DFT results

Within PET-MAD-S 1.6+D3(BJ) (machine-learned potential), ordered Ge1.5Si1.5N4 (space group P-6, no. 174) (uniaxially strained by -3% along [11-20]) is found to have a strain energy per atom of 8.626 meV/atom and a uniaxial normal stress (compression negative) of -7.950 GPa.
La2YLuO6 (space group P3m1, no. 156) (ordered P3m1 structure with 10% unlike-atom pairs) was studied in BLYP (remark: doubtful: it includes the strain energy of another functional's geometry), where its energy relative to the P3m1 ordering with 20% unlike pairs equals -10.32 meV/atom.
GaAlPAs (space group R3m, no. 160) (+0.5% biaxial strain parallel to (11-20)) was studied in DFT (PBEsol), where its calculated energy gap equals 1.15 eV.
A freestanding sheet of NbW2S6 (+1.2% uniaxial strain along the shortest lattice vector) was studied in DFT-LDA, where its WF equals 6.02 eV.
Within DFT (PBE), a freestanding sheet of HfS2 (using the HfSe2 cell parameters) is found to have an ionization potential (IP) of 6.63 eV.
In4As3N (space group P-43m, no. 215) was studied in GFN1-xTB (tight binding), where its V/N equals 24.6 Å³/atom.
Within DFT (PBEsol), FePt2Ni (space group P4/mmm, no. 123) (+2% biaxial strain parallel to (110)) is found to have an a of 3.823 Å, a unit-cell parameter c of 3.705 Å, a density of 15.48 g/cm^3, a mean nearest-neighbor separation of 2.658 Å, a shortest Pt nearest-neighbour distance of 2.658 Å and a first-shell Pt bond distance (max.) of 2.748 Å. Measurements on unstrained FePt2Ni (ferronickelplatinum, P4/mmm) find a = 3.871, c = 3.635 Å and a density of 15.39 g/cm³.
A freestanding sheet of ordered WS1.5Se0.5 (uniaxial ΔL/L0 = -0.5% along the in-plane direction orthogonal to a shortest lattice vector) was studied in optB88-vdW (remark: doubtful), where its electron affinity equals 3.62 eV.
Within DFT (PBEsol), HfZr2TiO8 (space group P-4m2) (at 8 GPa) is found to have a ΔV/V of -3.737 %.
Within r2SCAN+D3(BJ), AsI3 (space group R-3, no. 148) (+2% axial strain along [1-100] at fixed cross-section) is found to have a strain energy per atom of 0.982 meV/atom and a uniaxial normal stress (compression negative) of 0.407 GPa.
Cu2Ta2P3Cl3 (space group Amm2, no. 38) was studied in PET-OMat-S (machine-learned potential), where its formation energy from the elements equals -0.48 eV atom⁻¹.
Within HSE06 hybrid DFT, a freestanding sheet of ScGe2SbS5 (remark: doubtful) is found to have an ionization potential (IP) of 6.61 eV.
Within DFT (PBE), AlSb (space group P63/mmc, no. 194) (remark: doubtful: it includes the strain energy of another functional's geometry) is found to have a formation energy from the elements of 0.02 eV atom⁻¹. In experiments on AlSb (F-43m), the formation enthalpy is -50.2 kJ/mol.
BaSnN2C2S2Cl2 (space group Pm, no. 6) ((001) in-plane biaxial strain of +1.6%, no out-of-plane cell relaxation) was studied in HSE06@PBE (remark: doubtful: the step to a band edge, which was taken from another method's bands, may not hold here), where its calculated Eg^dir equals 3.824 eV.
Cr2Zr2C3Si (space group P3m1) was studied in DFT-LDA, where its density equals 6.337 g/cm^3, its mean nearest-neighbor separation equals 2.168 Å, its a equals 3.121 Å, its unit-cell parameter c equals 21.78 Å and its mean first-shell distance at the Zr site equals 2.230 Å.
Within PBEsol+D3, BiInSe2Te (space group R3m, no. 160) is found to have a compression modulus of 54 GPa.
Ni4GeSi3 (space group R3) was studied in SCAN, where its density of states within about 0.2 eV of the Fermi energy equals 0.312 states/eV per atom.
Within PET-MAD-S 1.6 (machine-learned potential), Cs2CdPbBr6 (space group Fm-3m, no. 225) is found to have a minimum optical phonon frequency ω_min at the Γ point (imaginary modes negative) of -35.25 cm-1.
PbBrI (space group P3m1, no. 156) (+1.6% biaxial strain parallel to (0001)) was studied in r2SCAN+rVV10 (remark: without LO-TO splitting), where its highest phonon wavenumber at q = 0 (without LO–TO splitting) equals 117 cm-1.
Within SevenNet-0+D3(BJ) (machine-learned potential), rhombohedral Sb2Se3 (space group R-3m, no. 166) is found to have a V/N of 26.3 Å³/atom. When Sb2Se3 (Pnma) is measured, the volume is 26.92 Å³/atom (diffraction).
Au3In2 (space group C2/m) was studied in DFT (PBEsol), where its minimum optical phonon frequency ω_min at the Γ point (imaginary modes negative) equals 63.60 cm-1.
Within DFT (PBE), Y2TaNbO8 (space group Immm, no. 71) is found to have a first-shell Ta bond distance (max.) of 2.057 Å.
Cs2Cu2Br3Cl3 (space group Fmm2, no. 42) was studied in PET-OMAD-S (machine-learned potential), where its Hill shear modulus equals 9.06 GPa, its Young's modulus (Voigt–Reuss–Hill average) equals 22.84 GPa, its Poisson's ratio (Voigt–Reuss–Hill average) equals 0.261, its polycrystalline longitudinal sound velocity equals 2.510 km s⁻¹, its vt (polycrystal) equals 1.428 km s⁻¹ and its Debye temperature from elastic wave velocities equals 156.3 K.
Within HSE06@PBE, Ga4AlAs3Sb2 (space group Cm, no. 8) (-0.8% biaxial strain parallel to (001)) is found to have a calculated energy gap of 0.69 eV.
Within DFT (PBEsol), ordered In0.5Al0.5Sb (space group P3m1, no. 156) is found to have a compression modulus of 48 GPa.
RuBiO3 (space group Pm-3m, no. 221) was studied in DFT (PBEsol), where its formation energy from the elements equals -0.76 eV atom⁻¹.
CaF2 (space group Fm-3m) (+1.5% uniaxial strain along [110]) was studied in DFT-LDA, where its calculated Eg^dir equals 7.140 eV. Measurements on unstrained CaF2 (Fm-3m) find a smallest direct gap of 12.1 eV (far-UV reflectance).
Within PET-MAD-S 1.6+D3(BJ) (machine-learned potential), Ag2LiCl2Br (space group P3m1, no. 156) (-1.5% biaxial strain parallel to (0001)) is found to have a V/N of 20.2 Å³/atom.
Sn3Ge4Te7 (space group C2/m, no. 12) was studied in PET-MAD-S 1.6 (machine-learned potential), where its minimum optical phonon frequency ω_min at the Γ point (imaginary modes negative) equals -70.51 cm-1.
wurtzite InN (space group P63mc, no. 186) was studied in GFN1-xTB (tight binding), where its Hill shear modulus equals 28.57 GPa, its Young's modulus (Voigt–Reuss–Hill average) equals 76.27 GPa, its C11 equals 118.8 GPa, its C12 equals 56.96 GPa, its C13 equals 52.34 GPa and its C33 equals 131.0 GPa. In experiments on it, the C12 is 104 GPa (298 K). In experiments on InN (P63mc), the C11 is 225 GPa (film, grazing-incidence inelastic x-ray scattering), the C13 is 108 GPa (film, grazing-incidence inelastic x-ray scattering) and the C33 is 265 GPa (film, grazing-incidence inelastic x-ray scattering).
Hf5CN4 (space group R-3m, no. 166) (+1.5% biaxial strain parallel to (0001)) was studied in r2SCAN meta-GGA, where its density of states within about 0.2 eV of the Fermi energy equals 0.264 states/eV per atom.
W2Mo2Se5Te3 (space group P3m1, no. 156) (uniaxially strained by -3% along [11-20]) was studied in rev-vdW-DF2 (remark: doubtful: the gap is so narrow that the bands may be inverted), where its effective mass of electrons equals 0.63 m_e.